Calculated properties

[PBEsol+DMFT] Al2CrZr3C2 (P3m1): maximum long-time d-shell magnetic moment in the paramagnetic phase = 1.043 Bohr magnetons, largest unscreened (instantaneous) d-shell local moment = 2.252 Bohr magnetons
[r2SCAN+D3(BJ)] ordered HfS1.6Se0.4 (P3m1), Te_Se (site 1 of 2), on 1 of 6 sublattice sites: theoretical largest energy gap near the Fermi level = 0.434 eV, theoretical energy of the lowest unoccupied state relative to the highest occupied state = 0.434 eV [experimental value: undoped HfS1.6Se0.4 (alloy, P-3m1): band gap 1.73 eV (300 K, optical absorption edge)]
[r²SCAN] AlNi2Pt3 (Cmmm): net magnetic moment μ = 0.35 μB per atom
[mBEEF] VInO4 (Cmcm), Pd_V, on 1 of 6 sublattice sites (remark: doubtful: it includes the strain energy of another functional's geometry): substitution energy E_sub = 10.65 eV
[GGA-PBEsol] VTiMnS4 (Cm), (010) slab, 6.5 Å thin film (remark: doubtful): mean NN distance = 2.254 Å, height difference between the highest and lowest nuclei in the film = 6.536 Å, shortest nearest-neighbor distance = 2.195 Å
[r²SCAN] RbFeO6I (P312): maximum atom-resolved spin moment = 1.734 Bohr magnetons
[PET-OMAD-S (machine-learned potential)] ordered Ti2ZnAl1.5Ga1.5 (Cm): atomic volume = 15.1 Å3/atom
[HSE] Ta3TiC2Sn2 (P3m1), (11-20) surface, 8.0 Å film: electronic DOS in a window of about ±0.2 eV centered on the Fermi energy = 0.404 states/eV per atom
[rev-vdW-DF2] PtTeCl2 (P-1) (remark: doubtful: it includes the strain energy of another functional's geometry): ΔHf = -0.52 eV/atom
[r²SCAN] Pb2Li2YCa (C2/m): atomic volume = 25.1 Å3/atom
[GGA-PBEsol] Ta4Nb5Rh (P4/mmm), (110) surface, 9.2 Å film: WF = 4.64 eV
[GGA-PBEsol] In11Sr3 (C2/m), K_Sr (12-fold site), on 1 of 6 sublattice sites: electronic DOS in a window of about ±0.4 eV centered on the Fermi energy = 0.395 states/eV per atom
[GGA-PBEsol] MgIr2In (P4/mmm), neutral Mg-on-Ir antisite, 32-atom cell, from the pure elements: ΔEf = -0.14 eV
[MACE-MPA-0 (machine-learned potential)] RhPtO2 (R-3m): atomic volume = 12.4 Å3/atom
[GGA-PBEsol] Sn3SiSeO7 (C2): electron effective mass m* = 0.22 mₑ
[GW (G0W0@PBEsol)] Ca2CdAsBi (Cmc2_1), (010) slab, 8.1 Å thin film: theoretical band gap = 1.24 eV
[HISS+SOC] SiTe (Cmc2_1), 2D slab, 1-layer slab: VBM depth below vacuum = 5.07 eV
[DD-RSH-CAM] Nb2BaLi2O7 (I4/mmm), neutral Nb_Li, 24-atom simulation cell: theoretical energy of the lowest unoccupied state relative to the highest occupied state = 0.000 eV
[MVS] Pd2TeSe6 (P-31m), (0001) slab, 14.5 Å thin film: electronic DOS in a window of about ±0.2 eV centered on the Fermi energy = 0.431 states/eV per atom
[vdW-DF] Ca4Sb2S (I-42d), Te_Sb, on 1 of 8 sublattice sites: theoretical largest energy gap near the Fermi level = 0.863 eV, theoretical energy of the lowest unoccupied state relative to the highest occupied state = 0.000 eV
[r2SCAN+SOC] IrNbTaTi (F-43m), neutral Nb_Ta, 32 atoms per supercell, pure elements as reference: ΔEf = 0.12 eV
[HSE] La4YAu5 (P4/mmm), (101) surface, 14.4 Å film (remark: doubtful: it includes the strain energy of another functional's geometry): E_surf = 1.03 J/m2
[vdW-DF3-opt2] Ga5Ni (I4/mcm), Pt_Ni, on 1 of 4 sublattice sites (remark: doubtful): electronic DOS in a window of about ±0.4 eV centered on the Fermi energy = 0.263 states/eV per atom
[r²SCAN] HfNiAl (P-62m), (10-10) surface, 11.8 Å film: WF = 3.96 eV